ScRh3B2 (#191) by PET-OMAD-S (machine-learned potential) → minimum optical phonon frequency ω_min at the Γ point (imaginary modes negative) 38.19 1/cm
zinc-blende GaN (F-43m), +1.5% uniaxial strain along [111] by GFN1-xTB (tight binding) → atomic volume 13.0 Å3/atom; vs measured: unstrained GaN (P63mc): volume = 11.52 Å³/atom (diffraction)
MoW2RuCN (Imm2) by PET-OMat-S (machine-learned potential) → highest Γ-point phonon frequency of the simulation cell 714.8 1/cm, alloy formation enthalpy from the Imm2 parent compounds Mo3RuCN and W3RuCN 6.047 meV atom⁻¹
MgTiAuPd (#216) by PBEsol+DMFT → max. long-lived d moment (PM state) 0.366 μB, max. instantaneous d moment 1.713 μB, quasiparticle mass enhancement 1/Z 1.268
ordered MgS0.2Se0.8 (#71), at 2 GPa by DFT-r2SCAN → minimum optical phonon frequency ω_min at the Γ point (imaginary modes negative) 101.3 1/cm, mean κ_lat (T = 300 K) 7.755 W m-1 K-1, isotopically pure lattice thermal conductivity κ_pure at 300 K, averaged over x, y and z 7.914 W m-1 K-1
L12 NbRu3 (Pm-3m), +1% uniaxial strain along [001] by DFT-HSE06 → minimum optical phonon frequency ω_min at the Γ point (imaginary modes negative) 129.3 1/cm
Cr2Mn3Al (#123) by DFT-PBEsol → N(E) within ~0.2 eV of EF 0.701 states/eV per atom, modulus of rigidity (Hill average) 137.8 GPa, polycrystalline Young's modulus (Hill) 349.7 GPa, elastic stiffness constant C11 465.4 GPa, elastic stiffness constant C12 161.0 GPa, elastic stiffness constant C13 149.5 GPa
Sn2Ge2STe2Se (Pm) by r2SCAN+rVV10 → reciprocal of the direction-averaged inverse hole effective mass 0.538 m₀, highest Γ-point phonon frequency of the simulation cell 260.2 1/cm, alloy formation enthalpy from the Pm parent compounds Sn2Ge2SSe3 and Sn2Ge2STe3 16.98 meV atom⁻¹